Simulation summary

## ZnAgSrF₆ [C2/c]
DFT (r2SCAN) results
hole mass (along a): 15 m_e

## Pd9AuTe2 [P4/mmm]
DFT (r2SCAN) results
permittivity at 633 nm (ε1): -13
permittivity at 633 nm (ε2): 28

## La2Pd3GeSi4 [P-4m2]
DFT (r2SCAN) results
quadrupole coupling size (Ge): 54.8 MHz
highest NQR line (Ge): 9.14 MHz

## HfAs₂O₇ [C2/c]
DFT (r2SCAN) results
electrons per atom (filled shells, O 2p): 4.9
band centre from the valence band top (filled shells, O 2p): -2.16 eV

## MgY₄Te₅ [I4/m]
r2SCAN+rVV10 results
interband ε2 (3 eV): 2.7
interband ε2 (5 eV): 9.3

## Ge₄Se₃S [P1̄]
r2SCAN+rVV10 results
elastic constant (C44): 17.7 GPa
elastic constant (C55): 17.8 GPa
elastic constant (C66): 15.6 GPa
elastic constant (C14): 0.2 GPa
elastic constant (C15): 0.2 GPa
elastic constant (C16): 18.0 GPa

## UPbNa₂S₄ [P2/m]
DFT (r2SCAN) results
hole mass (along b): 0.91 m_e

## C₈H₁₄Cl₄CuN₄S₂ [P1̄]
r2SCAN+rVV10 results
nearest neighbours (Cu–Cl): 2.23 Å

## Ba2CmTaO6 [R-3]
hybrid DFT (HSE06) results
calculated band gap: 4.47 eV

## BaAg3Al [Cmcm]
DFT (r2SCAN) results
nearest neighbours (Al–Al): 2.72 Å
nearest neighbours (Ag–Al): 2.73 Å
nearest neighbours (Ba–Ag): 3.35 Å

## Ga₄PdRh₅ [P4/mmm]
DFT (r2SCAN) results
nearest neighbours (Rh–Ga): 2.50 Å
nearest neighbours (Rh–Pd): 2.79 Å

## C8H7O2RbTe [P21/c]
r2SCAN+rVV10 results
bulk over shear modulus: 2.11
longitudinal sound speed: 2.97 km/s
transverse sound speed: 1.60 km/s
mean sound speed: 1.79 km/s
Debye temperature: 229 K
minimum lattice thermal conductivity: 0.63 W/(m K)

## Al₂Pd₈B [C2/m]
DFT (r2SCAN) results
reflectance (450 nm): 55 %
reflectance (550 nm): 58 %
reflectance (633 nm): 59 %
reflectance (650 nm): 59 %

## NaHF₂ [Pnnm]
DFT (r2SCAN) results
bulk over shear modulus: 2.42
longitudinal sound speed: 4.92 km/s
transverse sound speed: 2.54 km/s
mean sound speed: 2.84 km/s
Debye temperature: 382 K
minimum lattice thermal conductivity: 1.1 W/(m K)

## In₈RuLa₂ [P4/mmm]
DFT (r2SCAN) results
unscreened plasma energy of free electrons: 4.08 eV
least unscreened plasma energy over polarisations: 3.06 eV
lowest plasmon: 12.07 eV
plasmonic quality −ε1/ε2 at 633 nm: 0.37
sunlight absorbed by an opaque piece: 36 %
daylight through a 10 nm film: 21 %

## Ti₆BaO₁₃ [P1̄]
DFT (r2SCAN) results
elastic constant (C11): 225 GPa
elastic constant (C12): 87.5 GPa
elastic constant (C13): 87.1 GPa
elastic constant (C22): 278 GPa
elastic constant (C23): 87.2 GPa
elastic constant (C33): 219 GPa

## AgCu₂NiSc₄ [R3̄m]
DFT (r2SCAN) results
shear modulus: 38.4 GPa
Young's modulus: 102 GPa
Poisson ratio: 0.33
density: 5.67 g/cm³
hydrostatic bulk modulus: 98.7 GPa
universal anisotropy index: 0.07

## CrAg₆F₁₂ [R3̄]
DFT (r2SCAN) results
elastic constant (C11): 83.7 GPa
elastic constant (C12): 57.7 GPa
elastic constant (C13): 58.8 GPa
elastic constant (C33): 86.7 GPa
elastic constant (C44): 10.9 GPa
elastic constant (C14): 0.1 GPa

## Y3Mg2Ag3 [Immm]
DFT (r2SCAN) results
states at the Fermi level per eV per atom of its element (Y 4d): 0.84
states at the Fermi level per eV per atom of its element (Ag 4d): 0.052

## ScHoO₂Se [P2₁/m]
hybrid DFT (HSE06) results
remark: 4f levels left out
calculated band gap: 3.27 eV

## Sc4RuPt2 [R-3m]
DFT (r2SCAN) results
bulk modulus: 122 GPa

## PbTl₂KCl₅ [Cmc2₁]
r2SCAN+rVV10 results
electrons per atom (filled shells, K 3p): 6.0
band centre from the valence band top (filled shells, K 3p): -12.13 eV
electrons per atom (filled shells, Tl 6s): 1.9
band centre from the valence band top (filled shells, Tl 6s): -3.24 eV
electrons per atom (filled shells, Tl 6p): 0.7
electrons per atom (filled shells, Pb 6s): 2.0

## BiYO₃ [C2/m]
DFT (r2SCAN) results
r2SCAN gap without the coupling: 2.68 eV
measured: BiYO3 (defective fluorite-type cubic, Fm-3m): smallest direct gap = 3.6 eV (film, spectroscopic ellipsometry and optical transmission)

## CrZrTiO6 [P42nm]
r2SCAN+U results
net magnetic moment: 0.22 μB/atom

## Nb12In3Si [Pmmm]
DFT (r2SCAN) results
colour CIELAB (L*): 80
colour CIELAB (a*): 2
colour CIELAB (b*): 1
colour CIELAB (C*): 3

## BaCaTa2O7 [Immm]
DFT (r2SCAN) results
gap slope with pressure: 11.9 meV/GPa
calculated gap slope with log volume: -1.59 eV
calculated least direct gap slope with log volume: -0.11 eV
hydrostatic bulk modulus: 133 GPa

## Sr3In2As4 [Pnnm]
r2SCAN+rVV10 results
calculated least direct gap: 0.54 eV

## NiTaO₉P₂ [Pnma]
hybrid DFT (HSE06) results
calculated least direct gap: 1.35 eV
calculated band gap with spin-orbit coupling: 1.35 eV

## Fe₂YB₂ [I4/mmm]
DFT (r2SCAN) results
interband ε2 (0.5 eV): 33
interband ε2 (0.75 eV): 31
interband ε2 (1 eV): 29
interband ε2 (1.25 eV): 27
interband ε2 (1.5 eV): 21
interband ε2 (2 eV): 16

## Mn₃Cm₂Sb₃O₁₄ [C2/m]
r2SCAN+U results
electrons per atom (filled shells, Mn 3d): 5.1
band centre from the valence band top (filled shells, Mn 3d): -3.16 eV
electrons per atom (filled shells, Cm 6d): 1.1
band centre from the valence band top (filled shells, Cm 6d): -3.92 eV
electrons per atom (filled shells, Cm 5f): 7.1
band centre from the valence band top (filled shells, Cm 5f): -1.36 eV

## Zn₃Ba₄Ge [Pmm2]
DFT (r2SCAN) results
formation energy: -0.30 eV/atom

## Ra₂MgB₂O₆ [R3̄m]
DFT (r2SCAN) results
quadrupole coupling size (O): 4.38 MHz
highest NQR line (O): 1.22 MHz